* Ti2CrMnO8 (No. 8): DFT-r2SCAN Poisson's ratio (Hill) 0.326, polycrystalline P-wave velocity 8.573 km/s, transverse elastic wave velocity in the polycrystal 4.358 km/s, elastic Debye temperature θ_D 647.0 K
* Mn3Fe4Co (No. 25): DFT-r2SCAN (remark: doubtful: the cell isn't fully relaxed) Poisson's ratio (Hill) 0.336, polycrystalline P-wave velocity 5.364 km/s, transverse elastic wave velocity in the polycrystal 2.668 km/s, elastic Debye temperature θ_D 383.2 K
* hafnium(IV) sulfide (HfS2) (No. 227): DFT-PBEsol Poisson's ratio (Hill) 0.222, polycrystalline P-wave velocity 3.789 km/s, transverse elastic wave velocity in the polycrystal 2.266 km/s, elastic Debye temperature θ_D 265.6 K
* Ta3V3Si2Ge (P-6): DFT-r2SCAN Poisson's ratio (Hill) 0.253, polycrystalline P-wave velocity 5.947 km/s, transverse elastic wave velocity in the polycrystal 3.420 km/s, elastic Debye temperature θ_D 459.7 K
* Sr3Ru4Sn4 (No. 217): DFT-HSE06 Poisson's ratio (Hill) 0.303
* ScTaCr4 (No. 216): DFT-HSE06 Poisson's ratio (Hill) 0.346
* YU3Bi4 (No. 221): DFT (LDA) Poisson's ratio (Hill) 0.327
* Hf2CuGa (No. 225): DFT-HSE06 Poisson's ratio (Hill) 0.335
* Ta (Im-3m): DFT-HSE06 Poisson's ratio (Hill) 0.354, polycrystalline P-wave velocity 4.179 km/s, transverse elastic wave velocity in the polycrystal 1.984 km/s, elastic Debye temperature θ_D 253.3 K [measured: Poisson's ratio 0.35 (bcc, soft annealed), longitudinal speed of sound 4.1 km/s (polycrystal, 293 K), transverse speed of sound 2.07 km/s (ultrasonic), Debye temperature 246 K (compiled low-temperature limit)]
* Zr3InB (Pm-3m): DFT-PBEsol Poisson's ratio (Hill) 0.224
* dialuminum triselenide (Al2Se3) (No. 36): r2SCAN+D3(BJ) (remark: doubtful) Poisson's ratio (Hill) 0.265
* CaRhP (P213): DFT-PBEsol Poisson's ratio (Hill) 0.410
* ZrFePd4 (No. 216): PET-OMat-S (machine-learned potential) Poisson's ratio (Hill) 0.345, polycrystalline P-wave velocity 4.747 km/s, transverse elastic wave velocity in the polycrystal 2.308 km/s, elastic Debye temperature θ_D 302.3 K
* Sr2ScTiO6 (Fm-3m): MACE-MPA-0 (machine-learned potential) Poisson's ratio (Hill) 0.302, polycrystalline P-wave velocity 7.166 km/s, transverse elastic wave velocity in the polycrystal 3.813 km/s, elastic Debye temperature θ_D 537.4 K
* HfTiZr4Ga4 (No. 83): DFT-HSE06 Poisson's ratio (Hill) 0.234, polycrystalline P-wave velocity 5.503 km/s, transverse elastic wave velocity in the polycrystal 3.242 km/s, elastic Debye temperature θ_D 398.1 K
* Nb3Te (Pm-3n): DFT-r2SCAN Poisson's ratio (Hill) 0.274, polycrystalline P-wave velocity 5.700 km/s, transverse elastic wave velocity in the polycrystal 3.182 km/s, elastic Debye temperature θ_D 400.6 K
* Ba3Ru4Ga4 (No. 217): SG4 Poisson's ratio (Hill) 0.328
* CoNi2 (No. 71): DFT-PBEsol Poisson's ratio (Hill) 0.280, polycrystalline P-wave velocity 6.516 km/s, transverse elastic wave velocity in the polycrystal 3.604 km/s, elastic Debye temperature θ_D 548.0 K
* Ti4N (Pm-3m): DFT-PBEsol Poisson's ratio (Hill) 0.275
* IrRhZnGa (No. 216): DFT-HSE06 Poisson's ratio (Hill) 0.294
* RhNiGe (No. 216): DFT-HSE06 Poisson's ratio (Hill) 0.355, polycrystalline P-wave velocity 5.413 km/s, transverse elastic wave velocity in the polycrystal 2.565 km/s, elastic Debye temperature θ_D 355.0 K
* TiVMoCo (No. 216): DFT-PBEsol Poisson's ratio (Hill) 0.299, polycrystalline P-wave velocity 6.626 km/s, transverse elastic wave velocity in the polycrystal 3.546 km/s, elastic Debye temperature θ_D 498.8 K
* LiCaCoH6 (F-43m): vdW-DF-C09 Poisson's ratio (Hill) 0.227, polycrystalline P-wave velocity 6.438 km/s, transverse elastic wave velocity in the polycrystal 3.827 km/s, elastic Debye temperature θ_D 623.1 K
* V6IrAu (Pm-3): DFT-PBEsol Poisson's ratio (Hill) 0.301, polycrystalline P-wave velocity 5.952 km/s, transverse elastic wave velocity in the polycrystal 3.176 km/s, elastic Debye temperature θ_D 443.2 K
* Po (Pm-3m): DFT-PBEsol Poisson's ratio (Hill) 0.404
* Nb5Fe (No. 12): DFT-PBEsol Poisson's ratio (Hill) 0.361, polycrystalline P-wave velocity 5.576 km/s, transverse elastic wave velocity in the polycrystal 2.599 km/s, elastic Debye temperature θ_D 343.9 K
* In3Se4 (No. 215): DFT (LDA) Poisson's ratio (Hill) 0.399
* Ca4Ru4BC3 (No. 107): DFT-r2SCAN (remark: doubtful) Poisson's ratio (Hill) 0.234
* Ca9Te2SeC9 (No. 189): DFT-PBEsol Poisson's ratio (Hill) 0.308, polycrystalline P-wave velocity 5.366 km/s, transverse elastic wave velocity in the polycrystal 2.824 km/s, elastic Debye temperature θ_D 349.4 K
* La2Co3RhPt6 (C2/m): DFT-r2SCAN (remark: not the ground state) Poisson's ratio (Hill) 0.350, polycrystalline P-wave velocity 4.186 km/s, transverse elastic wave velocity in the polycrystal 2.011 km/s, elastic Debye temperature θ_D 258.4 K
* YRhCd4 (No. 216): DFT-PBEsol Poisson's ratio (Hill) 0.291, polycrystalline P-wave velocity 4.231 km/s, transverse elastic wave velocity in the polycrystal 2.297 km/s, elastic Debye temperature θ_D 282.2 K
* CaCu3Si4O12 (No. 204): MACE-MPA-0 (machine-learned potential) Poisson's ratio (Hill) 0.243, polycrystalline P-wave velocity 9.434 km/s, transverse elastic wave velocity in the polycrystal 5.496 km/s, elastic Debye temperature θ_D 881.0 K